Formula; Symmetry; System; measured; Theory; Remark; Result
monoclinic Al2Ga2SiO8; No. 8; biaxial ε∥ = -0.75%, (001) plane; -; mBJ; -; calculated lowest direct bandgap 5.604 eV
rhombohedral H2TaNbO6; No. 148; -; -; WC; -; calculated electronic band gap 2.01 eV
Li2TaAsO6; R3; -; -; PBEsol; -; calculated lowest direct bandgap 3.117 eV
hexagonal Al6Ni4HfBa; No. 191; -; -; LDA; -; D(E) averaged from about 0.4 eV below to about 0.4 eV above EF 0.585 states/eV per atom
tetragonal InBP2; No. 115; biaxial ε∥ = +1%, (001) plane; -; SevenNet-0 (machine-learned potential); without LO-TO splitting; highest-frequency Γ mode without LO–TO splitting 605 1/cm
trigonal Se; P3121; -; smallest direct gap 1.95 eV (at an unstated temperature); PBEsol+D3(BJ)+SOC; -; calculated lowest direct bandgap 1.028 eV
cubic Mn2In2O7; No. 227; spin-polarized, FM; -; SCAN; -; largest local magnetic moment (spin contribution) 2.802 Bohr magnetons
L10 FePt; No. 123; -; ordered moment 2.8 μB (for Fe, by neutron diffraction, on a bulk sample); r2SCAN; -; "D(E) averaged from about 0.4 eV below to about 0.4 eV above EF 0.740 states/eV per atom; largest local magnetic moment (spin contribution) 3.314 Bohr magnetons"
monoclinic Pt5S4; No. 14; -; -; GFN1-xTB (tight binding); without LO-TO splitting; highest-frequency Γ mode without LO–TO splitting 315 1/cm
Mg2ZnO3; P-3m1; -3% uniaxial strain along [0001]; -; PBE; -; V/N 9.6 Å3/atom
siderite (FeCO3); R-3c; -; -; PBEsol; doubtful: the run may have ended in a false, metastable or unconverged electronic or spin state; "D(E) averaged from about 0.2 eV below to about 0.2 eV above EF 0.902 states/eV per atom; degree of spin polarisation around EF -100 %"
hexagonal SnGe3; No. 187; biaxial ε∥ = -1%, (0001) plane; -; PET-MAD-S 1.6+D3(BJ) (machine-learned potential); -; V/N 25.4 Å3/atom